Simulation summary

crystal; symmetry; theory; result; measured
BaReH9; P63/mmc, #194; DFT (r2SCAN); "rigidity modulus 18.9 GPa; Young modulus 47.8 GPa; Poisson's coefficient ν 0.27; density 4.88 g/cm3; inverse volume compressibility 33.4 GPa; AU 0.20"; density 4.86 g/cm³, bulk modulus 23.9 GPa (powder, X-ray diffraction in a diamond anvil cell to 33 GPa)
Ag3Sc3TiTe8; R-3m; r2SCAN+rVV10; "volume-normalized absorption cross section of a small nanosphere in water (400–700 nm) 8.1 μm²/μm³; volume-normalized absorption cross section of a small nanosphere in water (700–1350 nm) 3.8 μm²/μm³"; -
ZrCoZnIn; F-43m, #216; DFT (r2SCAN); average volume per atom 16.5 Å³/atom; -
InVBr3; Pnma; r2SCAN+U+rVV10; "Bader partial charge averaged over In sites 0.74 e; Bader partial charge averaged over V sites 1.35 e; Bader partial charge averaged over Br sites -0.70 e"; -
RbFeOsO6; P312, #149; r2SCAN+U; heat of formation -1.38 eV atom⁻¹; -
MgTi2W; P4/mmm, #123; DFT (r2SCAN); mean imaginary part of the interband dielectric function from 800 to 2500 nm 33; -
Na2Pd(NO3)4; P21/c; DFT (r2SCAN); "bandgap pressure coefficient αP 28.2 meV/GPa; theoretical volumetric deformation potential of the energy gap -0.67 eV; theoretical rate of change of the minimum vertical gap with the natural logarithm of volume -0.68 eV; inverse volume compressibility 23.5 GPa"; -
Zn3V2Si4O14; C2/c, #15; r2SCAN+U; magnetization 0.18 T; -
Sc4SiTe3; I4/mmm, #139; DFT (r2SCAN); "volume-normalized absorption cross section of a small nanosphere in water (400–700 nm) 15 μm²/μm³; volume-normalized absorption cross section of a small nanosphere in water (700–1350 nm) 10 μm²/μm³"; -
KIF6; R-3; DFT (r2SCAN); average volume per atom 15.6 Å³/atom; -
ScZr2C2; Immm; DFT (r2SCAN); average volume per atom 15.7 Å³/atom; -
Ba3LaNb2O9; P-3m1; DFT (r2SCAN); average volume per atom 15.6 Å³/atom; -
KAmO2(CO3); P63/mmc, #194; DFT (r2SCAN); "potassium 3p occupation number per atom 6.0; VBM-referenced center of mass of the occupied K 3p partial DOS -13.69 eV; americium 6d occupation number per atom 1.4; VBM-referenced center of mass of the occupied Am 6d partial DOS -5.41 eV; americium 5f occupation number per atom 6.1; VBM-referenced center of mass of the occupied Am 5f partial DOS -2.28 eV"; -
C22H16Cd2N6O8; P-1, #2; r2SCAN+rVV10 shifted to the HSE06 gap; "refractive index at 589 nm for light polarized at 37° to b 1.67; refractive index at 589 nm for light polarized at 53° to b 1.83; refractive index at 589 nm in a direction 32° from the a axis 2.10"; -
La5PtTe4; I4/mmm; r2SCAN+rVV10; "wavelength of the reflectance dip 530 nm; reflectance R(λ_dip) 18 %"; -
ZrNb2Si2; P4/mbm, #127; DFT (r2SCAN); worst-axis resistivity scaling figure of merit ρ0 × λ 35.8 ×10⁻¹⁶ Ω m²; -
Sr2HfTe4; Pbam; r2SCAN+rVV10 shifted to the HSE06 gap; "theoretical blueshift of the absorption onset from the bandgap 0.42 eV; photon energy at which the direct absorption coefficient reaches 10 μm⁻¹ 2.38 eV; absorption coefficient at 589 nm from direct transitions 5.5 per μm; ideal solar cell efficiency for a 0.5 μm thick absorber with direct absorption only 21.2 %"; -
CaHfCl6; P-31c, #163; hybrid DFT (HSE06); theoretical band gap 5.54 eV; -
Li5URh6; Cmmm, #65; DFT (r2SCAN); "plasma energy 4.76 eV; rms electron group velocity at EF 4.96 ×10⁵ m/s; λ × ρ0 11.1 ×10⁻¹⁶ Ω m²; lowest Drude plasma frequency 4.72 eV; maximum plasma energy ħω_p 4.80 eV; figure of merit ρλ along the optimal transport axis 11.0 ×10⁻¹⁶ Ω m²"; -
TiMo4Al; C2/m, #12; DFT (r2SCAN); "Bader partial charge averaged over Ti sites 1.17 e; Bader partial charge averaged over Mo sites -0.47 e; Bader partial charge averaged over Al sites 0.70 e"; -
CaAl2Ge2; P-3m1, #164; DFT (r2SCAN); average volume per atom 21.5 Å³/atom; volume 21.68 Å³/atom (293 K, diffraction)
Mg2AgAl; Amm2, #38; DFT (r2SCAN); worst-axis resistivity scaling figure of merit ρ0 × λ 16.8 ×10⁻¹⁶ Ω m²; -
SmPtGe; Pnma; DFT (r2SCAN); "zz component of the Ge electric-field-gradient tensor in its principal axis system 6.74 ×10²¹ V/m²; (Vxx − Vyy)/Vzz at the Ge site 0.07; size of the Ge NMR quadrupolar coupling CQ 31.9 MHz; highest-frequency Ge NQR line 5.32 MHz"; -
Zr3Sb5; P-4n2, #118; DFT (r2SCAN); "Zr 4d partial density of states at the Fermi level per eV per Zr atom 0.65; Sb 5s partial density of states at the Fermi level per eV per Sb atom 0.017; Sb 5p partial density of states at the Fermi level per eV per Sb atom 0.19"; -